Experimentally, unstrained CuInS2 (chalcopyrite, I-42d) has a band gap of 1.55 eV (single crystal, optical absorption). With GW (G₀W₀@HSE06), we obtain for CuAu-ordered CuInS2 (P-4m2) (-1.6% biaxial strain in the (001) plane) a theoretical band gap of 1.05 eV.

With SCAN, we obtain for Mg<sub>3</sub>La<sub>3</sub>Pt<sub>2</sub>Pd (P-62m) (-1% biaxial strain in the (0001) plane) a theoretical band gap of 0.00 eV.